compound; space group; case; measured; functional; remark; result
tetragonal AuSb3; #123; -; -; PBEsol; -; "mass per unit volume 8.884 g/cm^3; average distance from each atom to its closest neighbor 2.768 angstrom; cell length a 2.998 angstrom; c-axis lattice parameter 11.69 angstrom; mean radius of the first coordination shell around the antimony site 2.960 angstrom"
tetragonal ordered Al0.125In0.125Ga0.75As; #121; uniaxial ε_[100] = +1%, ε⊥ = 0; -; LDA; -; electron band mass 0.03 m₀
orthorhombic ordered Mg0.5Cd0.5F2; #65; fixed MgZnF4 cell; -; PBE; without LO-TO splitting; highest Γ-point phonon frequency 630 cm^-1
trigonal GaVC2; #156; -; -; PET-OMAD-S (machine-learned potential); -; heat of formation 0.46 eV per atom
Ge3S5Se; -; two-dimensional structure; -; PBE; doubtful; IP 5.92 eV
hexagonal ordered Ta0.5Nb0.5C; #187; (0001) in-plane biaxial strain of -0.8%; -; PET-OMat-S (machine-learned potential); without LO-TO splitting; highest Γ-point phonon frequency 649 cm^-1
orthorhombic RuCo11; #25; -; -; PBE; -; distance from cobalt to the furthest atom in its first coordination sphere 2.548 angstrom
orthorhombic ordered W0.75Mo0.25S2; #44; [100] axis strained uniaxially by -1%; -; PBE+D3(BJ); -; "direction-averaged hole mass mh (harmonic mean) 0.680 m₀; strain energy 1.392 meV/atom; uniaxial stress σ (positive in tension) -2.455 GPa"
rhombohedral BaAl2ZrO6; #155; -; -; PBEsol; -; computed electronic band gap 3.09 eV
orthorhombic AgInAsCl; #24; (001) in-plane biaxial strain of -2%; -; HSE06@PBE; doubtful: the step to a band edge, which was taken from another method's bands, may not hold here; computed electronic band gap 0.76 eV
hexagonal Ta2Nb2CN3; #187; (0001) in-plane biaxial strain of -0.8%; -; SevenNet-l3i5 (machine-learned potential); -; cell volume per atom 11.1 Å³ per atom
monoclinic Ga2AlPAs2; #8; -; -; MS2; -; direction-averaged hole mass mh (harmonic mean) 0.219 m₀
rhombohedral ordered Sn0.5Ge0.5Se; #166; [1-100] axis strained uniaxially by -0.75%; -; PET-OMAD-S (machine-learned potential); -; cell volume per atom 23.7 Å³ per atom
cubic CSi7; #215; -; -; LDA; -; "DOS within ~0.2 eV of EF 0.043 states/eV per atom; GH 77.92 GPa; VRH-averaged elastic modulus E 190.5 GPa; elastic constant C11 193.4 GPa; elastic constant C12 74.87 GPa; elastic constant C44 93.55 GPa"
orthorhombic NbNBr; #31; [100] axis strained uniaxially by +1%; -; LDA; -; DOS within ~0.2 eV of EF 0.463 states/eV per atom
anatase (titanium dioxide); -; [001] axis strained uniaxially by -2.4%; unstrained TiO2 (anatase, I41/amd): band gap 3.2 eV; LDA; -; computed electronic band gap 1.94 eV
GeSi3O8; P-4; +1% biaxial strain in the (001) plane; -; r2SCAN; -; computed electronic band gap 5.90 eV
Cd2Zn2Se2TeS; P3m1; -; -; Stillinger-Weber (force field); -; "elastic constant C44 28.59 GPa; VRH Poisson's ratio 0.294; longitudinal acoustic velocity (polycrystalline average) 4.495 km/s; transverse sound velocity vt of the polycrystalline aggregate 2.429 km/s; ΘD (elastic) 273.1 K"
MnBi2S4; -; two-dimensional structure; -; WC; -; largest on-site spin moment 4.225 μB
GeSiC2; R3m; -; -; HSE06@PBE; -; computed electronic band gap 2.28 eV
trigonal PbZnSeTe; #156; -; -; PBEsol; -; cell volume per atom 31.5 Å³ per atom
orthorhombic InGaAlP3; #44; -; -; PBE; -; direction-averaged hole mass mh (harmonic mean) 0.228 m₀
hexagonal manganese monosilicide; #194; initially wurtzite; MnSi (B20, P213): ordered moment 0.4 μB (for Mn, approximate, low-temperature helical phase); r2SCAN; -; "DOS within ~0.2 eV of EF 0.472 states/eV per atom; avg. Fermi velocity vF 5.118 10⁵ m/s; degree of spin polarisation around EF -16.73 %; largest on-site spin moment 2.984 μB"
hexagonal AlB2As3; #187; at p = 0.5 GPa; -; PBE+D3(BJ); -; cell volume per atom 17.3 Å³ per atom